| compound | space group | system | theory | remark | result | experiment |
|---|---|---|---|---|---|---|
| Sc2AgAl2 | P4/mbm | neutral Ag vacancy, 30-atom cell | HSE03 | - | density of states within about 0.4 eV of the Fermi level 0.576 states/eV per atom | - |
| CeC2 | - | (110)-oriented slab, approx. thickness 10 Å, Ca instead of the outermost Ce | HSE06 | - | magnetic moment 0.17 μB/atom | - |
| Y4AgSeS2 | P2/m | neutral Se-on-S antisite (site 1 of 2), 32-atom cell, from the pure elements | SOGGA11 | doubtful: it includes the strain energy of another functional's geometry | formation energy 0.24 eV | - |
| vacancy-ordered double perovskite Cs2SnBr6 | Fm-3m | (111) surface, 18.7 Å film | LDA | - | electron affinity 5.05 eV | - |
| Ru4NiAl4Ge | Cm | - | HSE12 | doubtful: it includes the strain energy of another functional's geometry | energy of mixing from Ru4NiGe5 and Ru4NiAl5 in the C2/m structure -84.78 meV/atom | - |
| Rh2NiAl3 | P4/mmm | (110) slab, 6.3 Å thick | PBEsol | - | work function 4.88 eV | - |
| Ag3SbTe4 | Pmn21 | Hf atom occupying a Sb lattice site (Hf_Sb), site fraction 1/4 | r2SCAN | - | lattice constant a 8.972 Å; lattice constant b 7.826 Å; lattice constant c 7.521 Å; mean distance from the doped site to its 4 nearest neighbours 2.738 Å; change in volume per atom -0.519 % | - |
| CuPt-ordered In0.5Ga0.5Sb | - | (11-20) slab, 4.5 Å thick | LDA | - | ionization potential 5.01 eV | - |
| Ti6FeGe2 | P-62m | neutral antisite Fe on the Ge sublattice (Fe_Ge), 27-atom simulation cell | HSE06 | - | density of states within about 0.4 eV of the Fermi level 0.645 states/eV per atom; spin polarisation near the Fermi level 0.22 %; net spin moment of the cell 1.178 μB; largest spin moment on one atom 3.004 μB | - |
| Ga2TaSbO8 | Cmmm | Ge atom occupying a Ga lattice site (Ge_Ga), site fraction 1/8 | HSE06 | - | calculated widest gap near the Fermi level 3.084 eV; calculated gap between filled and empty levels 0.000 eV | - |
| Ta2MoGe2Si4 | C2 | (001) surface, 19.8 Å film | r2SCAN | - | surface energy 1.98 J/m2 | - |
| NiSi | - | (001) film, about 8 Å thick, with Pt for the outermost Ni | r2SCAN | - | work function 4.80 eV | - |
| OsO2Cl2 | I4/mmm | 2D form, N = 2 layers | rMS-RPBEl | doubtful | density of states within about 0.2 eV of the Fermi level 0.937 states/eV per atom; largest spin moment on one atom 0.000 μB | - |
| La5NS4 | R-3m | - | PBEsol | - | bulk modulus 96 GPa | - |
| Ti6C3N2 | C2/m | - | HSE06 | doubtful: it includes the strain energy of another functional's geometry | formation energy -1.38 eV/atom | - |
| HfPt2Cu | I4/mmm | - | PET-MAD-S 1.6 (machine-learned potential) | - | lowest optical phonon at the zone centre (negative if imaginary) 111.4 cm⁻¹ | - |
| CsAgPbF6 | P312 | - | LDA | doubtful: it includes the strain energy of another functional's geometry | formation energy -2.09 eV/atom | - |
| MgPb6S7 | C2/m | (100) slab, 12.9 Å thick | PBEsol | - | calculated band gap 1.13 eV | - |
| UGeTe | I4/mmm | (100) surface, 8.1 Å film | LDA | doubtful: it includes the strain energy of another functional's geometry | surface energy 1.37 J/m2 | - |
| SrBiCuS3 | Cmcm | - | HSE06 | - | median energy of the optical transitions 5.638 eV | - |
| RuN2 | Pnnm | (100) slab, 6.1 Å thick | TM | doubtful: it includes the strain energy of another functional's geometry | surface energy 2.86 J/m2 | - |
| YbPd2Si | Pnma | - | HISS | - | density of states within about 0.4 eV of the Fermi level 0.314 states/eV per atom | - |
| Mg6Ga2N | Fm-3m | (111) slab, 19.8 Å thick | r²SCAN+D3(BJ)+SOC | - | density of states within about 0.2 eV of the Fermi level 0.386 states/eV per atom | - |
| Ru3Ni2Cu | C2 | - | PET-OMat-S (machine-learned potential) | - | volume 12.6 Å³/atom | - |
| Ga5N2As3 | C2 | neutral native Ga interstitial (Ga_i), 30-atom simulation cell | vdW-DF2 | - | calculated gap between filled and empty levels 0.000 eV | - |
| Ti4Rh5Al | P4/mmm | - | PET-OMAD-S (machine-learned potential) | without LO-TO splitting | highest zone-center phonon 348 cm-1 | - |
| HfPtNi4 | F-43m | neutral antisite Hf on the Ni sublattice (Hf_Ni), 24-atom simulation cell | r2SCAN | - | mean outward shift of the defect site's first shell of neighbours 0.047 Å; largest shift of a host atom 0.158 Å | - |
| SrMnSb2 | P4/nmm | - | r2SCAN | not the ground state | density of states within about 0.4 eV of the Fermi level 0.435 states/eV per atom; largest spin moment on one atom 4.437 μB | SrMnSb2 (orthorhombic Pnma): ordered moment = 3.8 μB (for Mn, neutron diffraction) |
| Sc5Se4 | I4/m | P substituting for Se, 1 in 12 | HSE06 | - | substitution energy 0.08 eV | - |
| Ta5Pd | P4/mmm | (101) slab, 12.4 Å thick | PBEsol | - | work function 3.75 eV | - |
| CoPt2Cu | - | (110)-oriented slab, approx. thickness 8 Å, Al instead of the outermost Co | LDA | - | work function 5.25 eV | - |
| D019 Mg3Y | P63/mmc | Al atom occupying a Mg lattice site (Al_Mg), site fraction 1/18 | HSE06 | - | density of states within about 0.4 eV of the Fermi level 0.573 states/eV per atom | - |